DFT results

barium metatantalate (space group P-31m) was studied in DFT (r2SCAN), where its mean atomic volume equals 15.7 A^3/atom. RbNdO2 (space group R-3m) was studied in DFT (r2SCAN), where its mean atomic volume equals 18.9 A^3/atom. In the lab, RbNdO2 (R-3m) shows a volume of 18.70 Å³/atom (diffraction). Within r²SCAN+rVV10, LiInF4 (space group Pbcn) is found to have a mean atomic volume of 11.3 A^3/atom. Measurements on it find a volume of 11.54 Å³/atom (diffraction). Within DFT (r2SCAN), RhOF (space group P21/c) is found to have a mean atomic volume of 11.1 A^3/atom. Within DFT (r2SCAN), lead dioxide (space group Pnma) is found to have a mean atomic volume of 14.7 A^3/atom. Experimentally, PbO2 (P42/mnm) has a volume of 13.88 Å³/atom (diffraction). Li2MgZrO4 (space group P2/c) was studied in r²SCAN+rVV10, where its mean atomic volume equals 10.0 A^3/atom. Cs2Ag2GeS4 (space group Pccm) was studied in DFT (r2SCAN), where its mean atomic volume equals 28.9 A^3/atom. Y2Th2Ni8H (space group P-4m2) (ISPIN = 1) was studied in DFT (r2SCAN), where its mean atomic volume equals 15.9 A^3/atom. lithium hydroxide (space group P4/nmm) was studied in DFT (r2SCAN), where its mean atomic volume equals 8.8 A^3/atom. In the lab, it shows a volume of 9.08 Å³/atom (diffraction). Within DFT (r2SCAN), Mo3Ge4Si2 (space group P4/nmm) is found to have a mean atomic volume of 15.3 A^3/atom. Within r²SCAN+rVV10, cadmium germanium phosphide chalcopyrite is found to have a mean atomic volume of 22.2 A^3/atom. Measurements on it find a volume of 22.15 Å³/atom (diffraction). Within r²SCAN+D4, PbFCl-type lanthanum fluorosulfide is found to have a mean atomic volume of 18.9 A^3/atom. In experiments on it, the volume is 18.96 Å³/atom (diffraction).